First-principles data

monoclinic Mn2SeTe [No. 8]
functional: DFT-r2SCAN
volume: 28.0 Å³/atom

In2Te5 [Cmc21]
functional: rev-vdW-DF2
volume: 34.8 Å³/atom
experimental value: In2Te5 (C2/c): volume 35.19 Å³/atom (diffraction)

HT-GePtTi [No. 62]
functional: DFT-r2SCAN
elastic Debye temperature: 357.1 K

cubic AgAlCuHf [No. 216]
functional: PET-OMat-S (machine-learned potential)
bulk modulus: 126 GPa

CoAgAl5 [R3m]
functional: DFT-PBEsol
remark: doubtful: two programs disagree under PBEsol
net moment: 0.07 μB/atom

rhombohedral cadmium metastannate (CdSnO3) [No. 155], ordering with R3 symmetry, 75% of pairs unlike
functional: SevenNet-l3i5 (machine-learned potential)
energy relative to the R-3 order with 25% unlike pairs: 45.51 meV/atom

W4Ag [I4/m]
functional: DFT-HSE06
lowest optical phonon at the zone centre (negative if imaginary): 121.0 cm⁻¹

monoclinic Al5Cu2Ir2Ni [No. 8], -1.5% equibiaxial strain in (010)
functional: DFT-r2SCAN
lattice constant a: 11.78 Å
lattice constant b: 4.174 Å
lattice constant c: 6.776 Å
density: 8.408 g/cm³
mean distance to the nearest neighbour: 2.432 Å
shortest distance from Cu to its first shell of neighbours: 2.433 Å

diamond (carbon)
functional: DFT-r2SCAN
volume: 5.7 Å³/atom
experimental value: volume 5.67 Å³/atom (293 K, diffraction)

NbV2P [Cmcm], -3% biaxial strain in the (001) plane
functional: optPBE-vdW
density of states within about 0.2 eV of the Fermi level: 0.579 states/eV per atom

monoclinic GeI6Mn2 [No. 12]
functional: r²SCAN+rVV10
density: 5.080 g/cm³
mean distance to the nearest neighbour: 2.911 Å
lattice constant a: 18.22 Å
lattice constant b: 4.150 Å
lattice constant c: 8.403 Å
β of the conventional cell: 103.8 °

orthorhombic Al3As4Ga2Sb [No. 44]
functional: AM05
remark: doubtful: it includes the strain energy of another functional's geometry
energy of formation: -0.29 eV/atom

triclinic C8H6N2O2Se4 [No. 2], -0.8% equibiaxial strain in (100)
functional: r²SCAN+D3(BJ)
lattice constant b: 5.946 Å
lattice constant c: 10.56 Å
density: 2.770 g/cm³
mean distance to the nearest neighbour: 1.320 Å
shortest distance from N to its first shell of neighbours: 1.359 Å
longest distance from N to its first shell of neighbours: 1.456 Å

monoclinic H8Ni3O12P2 [No. 14]
functional: CHGNet 0.3.0 (machine-learned potential)
lowest optical phonon at the zone centre (negative if imaginary): 39.11 cm⁻¹

PtGeO [Pca21]
functional: DFT-r2SCAN
density: 11.25 g/cm³
mean distance to the nearest neighbour: 1.979 Å
lattice constant a: 5.513 Å
lattice constant b: 5.543 Å
lattice constant c: 5.483 Å
mean distance from the O site to its 4 nearest neighbours: 2.192 Å

cubic tristrontium tungstate (Sr3WO6) [No. 225]
functional: PET-MAD-S 1.6 (machine-learned potential)
lowest optical phonon at the zone centre (negative if imaginary): -155.8 cm⁻¹